How well do first-principles methods describe ZnN4H8Te (P21)?

Volume: calculated: r2SCAN+rVV10 10.33 Å³/atom | experiment: 10.78 Å³/atom (293 K, diffraction)